| Crystal | Space group | System | Theory | Remark | Result | experimental value |
|---|---|---|---|---|---|---|
| RhPb2 | I4/mcm | - | PBEsol | - | cell length a 6.672 Å; c-axis lattice parameter 5.830 Å; ρ 13.24 g/cm³; average nearest-neighbor distance 2.887 Å; smallest interatomic separation 2.887 Å | a = 6.674, c = 5.831 Å (295 K, powder X-ray diffraction) |
| As2Se3 (diarsenic triselenide) | - | 2D sheet | PBEsol | - | CBM depth below vacuum 3.8 eV | - |
| Sr3CaHg2Sn2 | P-4m2 | - | PET-MAD-S 1.6 (machine-learned potential) | - | transverse wave speed cT in a polycrystalline solid 2.215 km s⁻¹; Debye temperature (elastic) 231.5 K | - |
| CaCuP | P6_3/mmc | - | r2SCAN | - | cell length a 4.013 Å; c-axis lattice parameter 7.902 Å | a = 4.06, c = 7.811 Å (powder XRD) |
| Zr4N4Cl3Br | - | neutral Cl vacancy (site 1 of 2) in a sheet, 36-atom cell, from the pure elements | PBEsol | - | formation energy 4.1 eV | - |
| Ge3Si3N8 | R3 | C dopant on a N site (next to 3 Ge), sublattice concentration 1/16 | HSE06@PBE | doubtful | theoretical largest energy gap near the Fermi level 2.349 eV | - |
| Ba2TiNbO6 | P4/mmm | neutral Ba self-interstitial, 30 atoms/cell | PBEsol | - | D(E) averaged from about 0.4 eV below to about 0.4 eV above EF 0.227 states/eV per atom | - |
| alpha-Bi2O3 | P21/c | - | HSE06@PBE | - | theoretical band gap Eg 3.3 eV | band gap 2.8 eV (α, monoclinic) |